| formula | symmetry | system | theory | remark | atomic volume [Å^3/atom] | expt. |
|---|---|---|---|---|---|---|
| Al4P3As | Amm2, No. 38 | -1.2% uniaxial strain along [010] | r²SCAN | - | 21.0 | - |
| CuAu-type GaInAs2 | - | +0.75% biaxial strain in the (001) plane | vdW-DF-C09 | - | 26.3 | - |
| 2H-AuAlO2 | P63/mmc | - | PBEsol | - | 11.2 | - |
| Ir2PtPdSi4 (iridium platinum palladium silicide) | Pm, No. 6 | - | LDA | - | 14.2 | - |
| TiVC2 (titanium vanadium carbide) | Imma, No. 74 | - | SevenNet-l3i5 (machine-learned potential) | - | 9.6 | - |
| GeSi2N4 | Cc, No. 9 | -1.5% biaxial strain in the (001) plane | GFN1-xTB (tight binding) | - | 10.7 | - |
| YSc2InN4 | I-4m2 | - | optB88-vdW | - | 12.8 | - |
| Ga3InB4O12 | R32, No. 155 | - | MACE-MPA-0+D3(BJ) (machine-learned potential) | - | 9.6 | - |
| Cd4Pb4S7Se | Cm, No. 8 | - | PBEsol | - | 28.3 | - |
| Co3S4 | Fd-3m | - | PBEsol | - | 13.7 | volume 14.91 Å³/atom (diffraction) |
| cubic MoO3 | - | - | PBEsol | doubtful: two programs disagree under PBEsol | 13.6 | MoO3 (Pnma): volume 12.69 Å³/atom (diffraction) |
| delafossite AlAgO2 | R-3m, No. 166 | - | PET-OMat-S (machine-learned potential) | - | 11.4 | AlAgO2 (P63/mmc): volume 11.09 Å³/atom (diffraction) |
| BiRuO3 | R3c | +3% biaxial strain in the (0001) plane | r²SCAN | - | 12.4 | - |
| PdCdP4 (palladium cadmium phosphide) | Pc, No. 7 | - | PW91 | - | 19.0 | - |
| NiCoSi2Sb2 | R3m, No. 160 | - | LDA | - | 16.4 | - |
| Hf-Zn-Ga compound HfZn2Ga | P4/mmm, No. 123 | - | r²SCAN | - | 16.0 | - |